Computed values

| Formula | Space group | System | Functional | Result | experiment |
|---|---|---|---|---|---|
| Cs2CuLaCl6 | Fm-3m | at 2 GPa | GGA-PBEsol | unit-cell edge length a 10.30 Å; density 4.138 g/cm3; average nearest-neighbor distance ⟨d$_{NN}$⟩ 2.708 Å; avg. NN distance at the Cs site (12 neighbors) 3.645 Å | - |
| InGa$_{3}$As$_{3}$Bi | Amm2 | - | GGA-PBEsol | unit-cell edge length a 4.187 Å; lattice constant b 8.404 Å; unit cell dimension c 11.89 Å; density 6.015 g/cm3; average nearest-neighbor distance ⟨d$_{NN}$⟩ 2.503 Å; shortest Ga nearest-neighbour distance 2.452 Å | - |
| Pt$_{6}$GeSi$_{2}$ | P-62m | -1% axial strain in the [11-20] direction | GGA-PBEsol | unit-cell edge length a 6.626 Å; unit cell dimension c 3.509 Å; density 16.29 g/cm3; average nearest-neighbor distance ⟨d$_{NN}$⟩ 2.434 Å; shortest Pt nearest-neighbour distance 2.360 Å; d$_{max}$ from Pt to its first coordination shell 2.881 Å | - |
| SrMnZnF$_{6}$ | P-31c | - | PBE+U | unit-cell edge length a 5.519 Å; unit cell dimension c 10.49 Å | - |
| Zn$_{4}$Se$_{3}$Te | Cm | +1% axial strain in the [010] direction | GGA-PBE | unit-cell edge length a 13.70 Å; lattice constant b 4.184 Å; unit cell dimension c 7.136 Å; density 5.170 g/cm3; average nearest-neighbor distance ⟨d$_{NN}$⟩ 2.504 Å; shortest Te nearest-neighbour distance 2.624 Å | - |
| Sc4InN5 | C2/m | +1.6% uniaxial strain along [001] | GGA-PBEsol | unit-cell edge length a 10.56 Å; lattice constant b 3.189 Å; unit cell dimension c 7.925 Å; density 5.227 g/cm3; average nearest-neighbor distance ⟨d$_{NN}$⟩ 2.219 Å; shortest In nearest-neighbour distance 2.322 Å | - |
| AgInBi$_{2}$ | Immm | - | GGA-PBE | unit-cell edge length a 3.541 Å; lattice constant b 4.678 Å; unit cell dimension c 13.88 Å; density 9.256 g/cm3; average nearest-neighbor distance ⟨d$_{NN}$⟩ 3.013 Å; shortest Bi nearest-neighbour distance 3.093 Å | - |
| cubic barium titanate | - | 4 GPa | GGA-PBE | unit-cell edge length a 4.002 Å; density 6.043 g/cm3; average nearest-neighbor distance ⟨d$_{NN}$⟩ 2.167 Å; shortest Ba nearest-neighbour distance 2.830 Å; d$_{max}$ from Ba to its first coordination shell 2.830 Å; volume strain ε$_{V}$ -2.321 % | BaTiO3 (Pm-3m) at ambient pressure: a = 4.007 Å (diffraction); BaTiO3 (cubic, Pm-3m) at ambient pressure: density 6.02 g/cm³ |
| MgZn$_{3}$O$_{4}$ | P3m1 | biaxial ε$_{∥}$ = -2.4%, (11-20) plane | GGA-PBEsol | unit-cell edge length a 3.212 Å; unit cell dimension c 10.10 Å; density 5.106 g/cm3; average nearest-neighbor distance ⟨d$_{NN}$⟩ 1.958 Å; shortest Mg nearest-neighbour distance 1.949 Å; d$_{max}$ from Mg to its first coordination shell 1.973 Å | - |
| CsCNS | Pnma | - | GGA-PBEsol | unit-cell edge length a 7.931 Å; lattice constant b 6.231 Å; unit cell dimension c 8.249 Å; density 3.112 g/cm3; average nearest-neighbor distance ⟨d$_{NN}$⟩ 1.784 Å; shortest Cs nearest-neighbour distance 3.120 Å | a = 7.978, b = 6.332, c = 8.332 Å (diffraction, on the paper's own axes), density 2.98 g/cm³ (orthorhombic) |
| titanium digermanide (TiGe$_{2}$) | Immm | - | GGA-PBE | unit-cell edge length a 3.127 Å; lattice constant b 3.555 Å; unit cell dimension c 8.830 Å; density 6.535 g/cm3; average nearest-neighbor distance ⟨d$_{NN}$⟩ 2.765 Å; minimum pair distance r$_{min}$ around Ti sites 2.765 Å | TiGe2 (TiSi2 type, Fddd): density 6.69 g/cm³ (X-ray) |
| TiSiO4 | I-4 | +1% biaxial strain in the (110) plane | GGA-PBE | unit-cell edge length a 5.608 Å; unit cell dimension c 8.030 Å; density 1.841 g/cm3; average nearest-neighbor distance ⟨d$_{NN}$⟩ 1.665 Å; shortest Ti nearest-neighbour distance 1.813 Å; d$_{max}$ from Ti to its first coordination shell 1.813 Å | - |